MACE-MPA-0+D3(BJ) (machine-learned potential) predicts that Rb2K2Sr3CaBi4 (Fmm2) has a bulk elastic modulus of 18 GPa.
PBEsol gives W₃Rh₅ (Amm2, No. 38) a bulk elastic modulus of 318 GPa.
SevenNet-l3i5 (machine-learned potential) predicts that RbCdInI₆ (P312, No. 149) has a bulk elastic modulus of 8 GPa.
PBEsol predicts that HfNbP₂ (R3m, No. 160) has a bulk elastic modulus of 170 GPa.
PET-MAD-S 1.6 (machine-learned potential) predicts that Ta₄AlSi (I422, No. 97) has a bulk elastic modulus of 175 GPa.
PBEsol gives ordered AgZnAl₀.₅Ga₀.₅Te₃ (P1, No. 1) a bulk elastic modulus of 49 GPa.
r2SCAN gives CaFeMnP₂ (I-4m2, No. 119) a bulk elastic modulus of 93 GPa.
HSE06 predicts that Ta₃Cu₂ (I4/mmm, No. 139) has a bulk elastic modulus of 188 GPa.
PET-MAD-S 1.6 (machine-learned potential) gives YHfZr₂N (P4/mmm, No. 123) a bulk elastic modulus of 107 GPa.
PET-OMAD-S+D3(BJ) (machine-learned potential) predicts that ordered AgInTe₀.₅Se₁.₅ (C2, No. 5) has a bulk elastic modulus of 53 GPa.
PET-OMat-S+D3(BJ) (machine-learned potential) gives SrCa2N2 (P-3m1) a bulk elastic modulus of 69 GPa.
PBEsol gives Hf₂V₄CN₅ (P3m1, No. 156) a bulk elastic modulus of 302 GPa.
MACE-MPA-0 (machine-learned potential) predicts that V₂MoRh (P4/mmm, No. 123) has a bulk elastic modulus of 224 GPa.
When TaB2 (AlB2-type hexagonal, P6/mmm) is measured, the bulk modulus is 336.3 GPa (powder, equation of state from high-pressure X-ray diffraction). PBEsol gives TaB2 (R-3m) a bulk elastic modulus of 267 GPa.
PBEsol predicts that Ta2Nb2AsBi3 (Pmm2) has a bulk elastic modulus of 134 GPa.
HSE03 predicts that BaHOAt (C2/m, No. 12) has a bulk elastic modulus of 17 GPa.
PBEsol predicts that MoAsP (C2/m, No. 12) has a bulk elastic modulus of 169 GPa.
PBEsol gives Sr₄BiAs (Cmcm, No. 63) a bulk elastic modulus of 30 GPa.
MACE-MPA-0 (machine-learned potential) gives Cd₂HgSSe₂ (P1, No. 1) a bulk elastic modulus of 42 GPa.
PBEsol gives LaFeGa5 (P4/mmm) (remark: not the ground state; doubtful) a bulk elastic modulus of 89 GPa.
PET-OMAD-S (machine-learned potential) gives MgCdZnSe₃ (P6₃mc, No. 186) a bulk elastic modulus of 51 GPa.
MACE-MPA-0 (machine-learned potential) gives Pt10SnGe (P-1) a bulk elastic modulus of 211 GPa.
SevenNet-l3i5 (machine-learned potential) gives VCrPt₄ (Pmmm, No. 47) a bulk elastic modulus of 235 GPa.
SevenNet-l3i5 (machine-learned potential) predicts that ZrVSb (I4/mmm, No. 139) has a bulk elastic modulus of 143 GPa.
HSE06 predicts that TiIrGe (P-6m2, No. 187) has a bulk elastic modulus of 220 GPa.
Measurements on KTaO3 (Pm-3m) find a bulk modulus of 230 GPa. PBEsol gives KTaO₃ (Cmmm, No. 65) a bulk elastic modulus of 142 GPa.
PET-OMat-S (machine-learned potential) predicts that Zr₂Co₂Cu (Immm, No. 71) has a bulk elastic modulus of 144 GPa.
PET-MAD-S 1.6 (machine-learned potential) gives Zr₂Mo₃N₅ (P-6m2, No. 187) a bulk elastic modulus of 248 GPa.
PBEsol gives ordered CsLi₂P₀.₅Sb₀.₅ (Pmm2, No. 25) a bulk elastic modulus of 19 GPa.
MACE-MPA-0 (machine-learned potential) predicts that AgCu4Al3 (P3m1) has a bulk elastic modulus of 104 GPa.
PET-OMat-S (machine-learned potential) gives Yb₄Ag₃PtSb₄ (P-43m, No. 215) a bulk elastic modulus of 63 GPa.
Stillinger-Weber (force field) gives ordered Hg₀.₅Zn₀.₅S (Cm, No. 8) a bulk elastic modulus of 76 GPa.